Computed values

LiSn₂O₃(OH)₃ in Cm was studied in r2SCAN+rVV10, where its cell volume per atom equals 10.0 A^3/atom.
LiH₂AsO₄ in Pna2₁ was studied in r2SCAN+D4, where its cell volume per atom equals 11.1 A^3/atom. Experimentally, it has a volume of 11.31 Å³/atom (diffraction).
Tl4Nb4O13 in F-43m was studied in r2SCAN meta-GGA, where its cell volume per atom equals 14.3 A^3/atom.
Within r2SCAN meta-GGA, Sc₈InSe₆S₆ in C2/m is found to have a cell volume per atom of 23.9 A^3/atom.
Y2AlSi in Amm2 was studied in r2SCAN meta-GGA, where its cell volume per atom equals 23.5 A^3/atom.
Within r2SCAN+rVV10, ordered KW₃Se₁.₅S₁.₅ in P-3 is found to have a cell volume per atom of 21.8 A^3/atom.
Within r2SCAN meta-GGA, SrAcMgO₂(AsO₄) in Pnma is found to have a cell volume per atom of 15.8 A^3/atom.
HfSiSe in P4/nmm was studied in r2SCAN meta-GGA, where its cell volume per atom equals 19.3 A^3/atom. Experiment gives HfSiSe (P4/nmm) a volume of 18.27 Å³/atom (diffraction).
Within r2SCAN+rVV10, Li₂GaC₃ in P-3m1 is found to have a cell volume per atom of 11.3 A^3/atom.
Ti4SnO10 in P-1 was studied in r2SCAN meta-GGA, where its cell volume per atom equals 10.8 A^3/atom.
Lu₆CoV₅O₂₄ in F222 was studied in r2SCAN+U, where its cell volume per atom equals 12.7 A^3/atom.
BaRh₅Sb₃ in Cmcm was studied in r2SCAN+rVV10, where its cell volume per atom equals 20.2 A^3/atom.
ScWRu₂ in Fm-3m was studied in r2SCAN meta-GGA, where its cell volume per atom equals 15.3 A^3/atom.
Within r2SCAN meta-GGA, IrSi2 in Fm-3m is found to have a cell volume per atom of 15.2 A^3/atom.
Within r2SCAN meta-GGA, AgInGeS₄ in Pnma is found to have a cell volume per atom of 22.2 A^3/atom.
Nb2Mo2O11 in P21212 was studied in r2SCAN meta-GGA, where its cell volume per atom equals 14.1 A^3/atom.
Ti₂Mo₂Tc₂Al in R-3m was studied in r2SCAN meta-GGA, where its cell volume per atom equals 15.0 A^3/atom.
Within r2SCAN meta-GGA, Ca₁₇CuMo₆O₃₅F in P1 is found to have a cell volume per atom of 13.8 A^3/atom.
Within r2SCAN+rVV10, La₄YON₄ in C2/m is found to have a cell volume per atom of 17.3 A^3/atom.
Within r2SCAN meta-GGA, Ti4Os5Ge in C2/m is found to have a cell volume per atom of 14.4 A^3/atom.
Within r2SCAN+U, Ba3Fe2TiO8 in P4/mmm is found to have a cell volume per atom of 13.8 A^3/atom.
Within r2SCAN meta-GGA, Ta₃Re in Immm is found to have a cell volume per atom of 17.0 A^3/atom.
Within r2SCAN+U, Ca2Fe2O5 in Pbam is found to have a cell volume per atom of 11.9 A^3/atom. As measured, Ca2Fe2O5 (Pnma) has a volume of 12.40 Å³/atom (diffraction).
Zr₂Pb in P6₃/mmc was studied in r2SCAN meta-GGA, where its cell volume per atom equals 22.9 A^3/atom.
GaVO₄ in Cmcm was studied in r2SCAN meta-GGA, where its cell volume per atom equals 11.4 A^3/atom.
Within r2SCAN meta-GGA, LiGdCl₄ in I4₁/a is found to have a cell volume per atom of 23.0 A^3/atom. Measurements on LiGdCl4 (I41/a) find a volume of 22.91 Å³/atom (diffraction).
Within r2SCAN+rVV10, LiGdHg₅Cd₅Te₆Se₆ in P1 is found to have a cell volume per atom of 31.5 A^3/atom.
BaSr₂Sc₆Zr₆Sb₆S₃ in Immm was studied in DFT (PBEsol), where its cell volume per atom equals 23.6 A^3/atom.
Mg₅Cd₂₄SiSe₃₀ in C2 was studied in HSEsol, where its cell volume per atom equals 27.6 A^3/atom.
Li2PtSi in F-43m was studied in r2SCAN meta-GGA, where its cell volume per atom equals 12.6 A^3/atom.
Within r2SCAN+U, TiOsCl₆ in Fdd2 is found to have a cell volume per atom of 22.0 A^3/atom.
Within r2SCAN+U, Cu3Ta4O12 in C2/m is found to have a cell volume per atom of 14.5 A^3/atom.